crystal  symmetry  case  functional  volume per atom [Å3/atom]  experiment
TaGe  F-43m, cubic  -  revTPSS  24.3  -
trivanadium tetrasulfide  C2/m, monoclinic  -  LDA  14.4  volume 15.62 Å³/atom (diffraction)
SrPbSn2O6  I-42m, tetragonal  uniaxial strain ε = -2% along [001]  PBE  13.8  -
CuZrWO6  P4_2nm, tetragonal  (110) in-plane biaxial strain of -1%  PET-OMat-S (machine-learned potential)  11.9  -
ordered CuAl0.5Ga0.5O2  Imm2, orthorhombic  -  PET-OMat-S (machine-learned potential)  10.8  -
EuAg2Ga  Pnma, orthorhombic  -  PBE+U  22.9  -
InGaAlSb3  P3m1, trigonal  -  PET-MAD-S 1.6+D3(BJ) (machine-learned potential)  30.6  -
MoNbTi2O8  C2/m, monoclinic  pressurized to 2 GPa  optB88-vdW  11.1  -